HSE06 gives Ba3GaIn2Mg3 (P-62m, hexagonal) an average DOS within approximately ±0.2 eV of the Fermi level of 0.782 states/eV per atom.
r2SCAN gives SrIrNi (Imma) (-0.8% uniaxial strain along [100]) an average DOS within approximately ±0.2 eV of the Fermi level of 0.658 states/eV per atom, a strain energy of 0.377 meV/atom and a uniaxial stress (+ tensile, − compressive) of -1.172 GPa.
r2SCAN gives antiperovskite Co4N an average DOS within approximately ±0.2 eV of the Fermi level of 0.998 states/eV per atom, a spin polarisation near the Fermi level of -80.43 %, a shear modulus (VRH average) of 69.97 GPa, an aggregate Young's modulus Y (VRH) of 190.7 GPa, a c11 of 428.1 GPa and a c12 of 132.8 GPa.
r2SCAN+SOC gives Cu2Sb2SnSr (P-3m1, trigonal) an average DOS within approximately ±0.2 eV of the Fermi level of 0.153 states/eV per atom.
PBEsol gives GaLa3Ru (Fmmm, orthorhombic) ([001], [100] shear strain component = +3%) an average DOS within approximately ±0.2 eV of the Fermi level of 0.748 states/eV per atom, a strain energy of 1.015 meV/atom and a shear stress of 0.425 GPa.
vdW-DF-cx predicts that Ag8Li (P-3m1, trigonal) (lattice parameters set to Ag8Cu values) has an average DOS within approximately ±0.2 eV of the Fermi level of 0.273 states/eV per atom.
MS0 gives Mn2N (Pnnm, orthorhombic) (biaxial ε∥ = +1%, (001) plane) an average DOS within approximately ±0.2 eV of the Fermi level of 0.452 states/eV per atom, a spin polarisation near the Fermi level of -1.46 %, a maximum spin magnetic moment on a single atom of 2.493 μB, a strain energy of 1.388 meV/atom and an average in-plane stress (tensile positive) of 4.189 GPa. When unstrained Mn2N (orthorhombic, Pbcn) is measured, the ordered moment is 1.6 μB (for Mn, 120 K).
AM05 predicts that FePd2Ni (P2/m) has an average DOS within approximately ±0.2 eV of the Fermi level of 0.977 states/eV per atom, a mean Fermi velocity ⟨vF⟩ of 3.034 10⁵ m/s, a spin polarisation near the Fermi level of -69.46 % and a maximum spin magnetic moment on a single atom of 3.071 μB.
r2SCAN gives CuGaPd2 (P4/mmm, tetragonal) an average DOS within approximately ±0.2 eV of the Fermi level of 0.184 states/eV per atom and a mean Fermi velocity ⟨vF⟩ of 6.417 10⁵ m/s.
HISS predicts that CoPt3Ni4 (Imm2) has an average DOS within approximately ±0.2 eV of the Fermi level of 0.239 states/eV per atom, a spin polarisation near the Fermi level of -28.91 % and a maximum spin magnetic moment on a single atom of 2.379 μB.
WC gives AlAu3Pb4Sr2 (P-4m2, tetragonal) an average DOS within approximately ±0.2 eV of the Fermi level of 0.392 states/eV per atom.
MS2 gives NiPt (Amm2, orthorhombic) (-0.5% uniaxial strain parallel to [001]) an average DOS within approximately ±0.2 eV of the Fermi level of 0.627 states/eV per atom, a spin polarisation near the Fermi level of -43.24 % and a maximum spin magnetic moment on a single atom of 1.110 μB. Experiment gives unstrained Ni0.5Pt0.5 (alloy, Fm-3m) an ordered moment of 0.28 μB (for Ni, magnetic diffuse neutron scattering).
PBEsol predicts that Co2CuAl4 (C2/m) has an average DOS within approximately ±0.2 eV of the Fermi level of 0.713 states/eV per atom, a spin polarisation near the Fermi level of -22.15 % and a maximum spin magnetic moment on a single atom of 0.343 μB.
PBEsol predicts that AlB3As4 (R3m) has an average DOS within approximately ±0.2 eV of the Fermi level of 0.087 states/eV per atom.
HSE12s gives Co3NiPd4 (Pmm2, orthorhombic) an average DOS within approximately ±0.2 eV of the Fermi level of 0.332 states/eV per atom, a spin polarisation near the Fermi level of -38.23 % and a maximum spin magnetic moment on a single atom of 2.657 μB.
N12 predicts that CaCoP2Rh (I-4m2, tetragonal) (biaxial ε∥ = +0.75%, (100) plane) has an average DOS within approximately ±0.2 eV of the Fermi level of 0.636 states/eV per atom, a spin polarisation near the Fermi level of 13.52 % and a maximum spin magnetic moment on a single atom of 0.478 μB.
optB86b-vdW predicts that OZr3 (P6322, hexagonal) (biaxial ε∥ = -0.5%, (0001) plane) has an average DOS within approximately ±0.2 eV of the Fermi level of 0.720 states/eV per atom.
PBEsol gives GeO6TeY (P312, trigonal) (remark: doubtful: the average over energy may be far from the value at the Fermi level itself, and can even change the other way) an average DOS within approximately ±0.2 eV of the Fermi level of 0.482 states/eV per atom.
optPBE-vdW gives FeS6V2 (C2/m, monoclinic) (+2% uniaxial strain parallel to [010]) an average DOS within approximately ±0.2 eV of the Fermi level of 0.401 states/eV per atom.
rMS-RPBEl gives CuGa4La2Pd3 (P-4m2, tetragonal) (remark: doubtful) an average DOS within approximately ±0.2 eV of the Fermi level of 0.613 states/eV per atom.
PBEsol predicts that Ge2TaV2 (P4/mbm, tetragonal) (-1% uniaxial strain parallel to [100]) has an average DOS within approximately ±0.2 eV of the Fermi level of 0.813 states/eV per atom, a strain energy of -1.161 meV/atom and a uniaxial stress (+ tensile, − compressive) of 0.010 GPa.
PBEsol+SOC gives ordered PuSe0.25S0.75 (Pm-3m, cubic) (biaxial ε∥ = +2.4%, (001) plane) an average DOS within approximately ±0.2 eV of the Fermi level of 3.071 states/eV per atom, a maximum spin magnetic moment on a single atom of 4.846 μB and a maximum on-site orbital magnetic moment (absolute value) of 2.278 μB.
r2SCAN gives CuV (P4/mmm, tetragonal) an average DOS within approximately ±0.2 eV of the Fermi level of 1.192 states/eV per atom, a mean Fermi velocity ⟨vF⟩ of 3.798 10⁵ m/s, a c11 of 247.2 GPa, a c12 of 92.93 GPa, a c13 of 190.2 GPa and a c33 of 204.2 GPa.
r2SCAN predicts that Ni3PdSi2 (P-6m2, hexagonal) has an average DOS within approximately ±0.2 eV of the Fermi level of 0.552 states/eV per atom.